Computed values

[HSE06@PBE] brownmillerite Sr₂In₂O₅ (space group Ima2, No. 46), +1.6% uniaxial strain along [100]: calculated smallest direct gap = 2.234 eV
[HSE06] ordered Cd₀.₂Zn₀.₈O (space group I4̄m2, No. 119): calculated smallest direct gap = 1.860 eV
[GW (G0W0 from PBE)] Se₅S (space group P1, No. 1), -1% uniaxial strain along [001]: calculated smallest direct gap = 1.975 eV
[HSE06@PBE] LaY₃O₆ (space group Cm, No. 8): calculated smallest direct gap = 6.046 eV
[PBE] Na4AuCuP2 (space group C2/m), +3% biaxial strain in the (100) plane: calculated smallest direct gap = 0.524 eV
[HSE03] Pb₃ZrHf₂O₉ (space group P4/mmm, No. 123): calculated smallest direct gap = 3.304 eV
[PBE] AlGaAs2 (space group P3m1), on the lattice of AlGaP2: calculated smallest direct gap = 1.305 eV
[GW (G0W0 from LDA)] InAl₂AsSb₂ (space group Cm, No. 8): calculated smallest direct gap = 0.981 eV
[LDA] GeSe, 2D slab, +1.5% biaxial strain in its plane: calculated smallest direct gap = 0.812 eV
[rSCAN] LuInN₂ (space group P3m1, No. 156), on the lattice of ScInN2: calculated smallest direct gap = 1.771 eV
[rev-vdW-DF2] ordered Sn₀.₅Si₀.₅C (space group P6̄m2, No. 187): calculated smallest direct gap = 0.687 eV
[PBE] cubic double perovskite Ba₂MgWO₆: calculated smallest direct gap = 2.906 eV
[LDA] Sb₂WO₆ (space group Aea2, No. 41), -3% biaxial strain in the (001) plane, other dimensions held: calculated smallest direct gap = 1.068 eV; vs lab value: Sb2WO6 (P-1): band gap = 2.38 eV (nanostructure, UV-vis absorption edge of a suspension)
[HSE06] ordered Hf₀.₅Ti₀.₅O₂ (space group P2/c, No. 13): calculated smallest direct gap = 5.034 eV
[PBE0] ZrTiO4 (space group P-4m2): calculated smallest direct gap = 4.613 eV; vs lab value: ZrTiO4 (alloy, Pbcn): band gap = 3.65 eV (diffuse reflectance at room temperature)
[HSE06] ordered Hf₀.₅Ti₀.₅S₂ (space group Pc, No. 7): calculated smallest direct gap = 1.441 eV